Crystal  Space group  Case  expt.  Method  Remark  Result
AuCuSnBi  P3m1  -2% biaxial strain in the (11-20) plane  -  GGA-PBE  -  density of states within about 0.2 eV of the Fermi energy 0.432 states/eV per atom; avg. Fermi velocity v_F 7.985 10⁵ m/s; energy relative to the unstrained structure 5.379 meV/atom; direction-averaged in-plane stress σ_ip (positive for tension) -1.822 GPa
MgScGaO4  R3m  -1.6% biaxial strain in the (0001) plane  -  GGA-PBEsol  -  electron effective mass 0.41 mₑ
InScO3  C2/m  -  -  MACE-MPA-0 (machine-learned potential)  -  lowest optical phonon frequency at Γ (imaginary shown as negative) 46.31 cm⁻¹
MnVN2Br2  P-6m2  -  -  rev-vdW-DF2  -  net spin moment 0.9 μB per atom
WC-type NbN  P-6m2  -  volume 10.44 Å³/atom (diffraction)  LDA  -  cell volume per atom 10 Å³ per atom
Ru2PdNiSi4  Pm  -  -  GGA-PBE  -  ⟨d⟩ from the Ru site to its 10 NNs 2.632 Å
ReMnPt4Ga2  R-3m  at 1.5 GPa  -  r²SCAN  doubtful: the cell may not be fully relaxed  largest on-site spin moment 3.915 μB
Mg3Zn2O5  I4/mmm  -  -  r²SCAN  -  orientationally averaged effective hole mass (harmonic average) 0.859 mₑ
Ag2PbPBr  Cmmm  -  -  PET-OMAD-S (machine-learned potential)  -  enthalpy of formation 0.1 eV/atom
YInGa2O6  P-3m1  -  -  GGA-PBEsol  -  electron effective mass 0.29 mₑ
rock-salt TiN  Fm-3m  +1% biaxial strain in the (001) plane  -  LDA  -  density of states within about 0.2 eV of the Fermi energy 0.406 states/eV per atom; avg. Fermi velocity v_F 7.241 10⁵ m/s; energy relative to the unstrained structure 4.077 meV/atom; direction-averaged in-plane stress σ_ip (positive for tension) 7.460 GPa
InGaAlAs3  P3m1  -  -  PET-OMat-S (machine-learned potential)  -  B_0 56 GPa
Li8HfO6  R-3  -  -  mBJ  -  electron effective mass 2.22 mₑ
RbK2Fe3F9  P63/mmc  -  -  r²SCAN  -  largest on-site spin moment 3.710 μB
Ta2NbCN2  Pm  -  -  LAK  -  density of states within about 0.2 eV of the Fermi energy 0.209 states/eV per atom
HfWO5  Pmc21  -  -  GGA-PBEsol  -  electron effective mass 1.71 mₑ